Computed values

crystal & space group & measured & method & remark & result \\
\hline
NaMgF3 & Pnma, orthorhombic & bulk modulus = 81 GPa (orthorhombic perovskite, powder, XRD equation of state) & revPBE & - & bulk modulus 60 GPa \\
ZnCr2O4 & Fd-3m & - & r2SCAN+rVV10 & the highest polar mode's & TO phonon at Γ 617 cm⁻¹ \\
seligmannite PbCuAsS3 & - & band gap = 1.33 eV (295 K) & revTPSS & - & theoretical band gap 0.81 eV \\
chalcopyrite MgSiP2 & - & band gap = 2.03 eV (chalcopyrite, 298 K, pseudodirect, E perpendicular to c, photoconductivity) & PBE0 & - & theoretical band gap 2.66 eV \\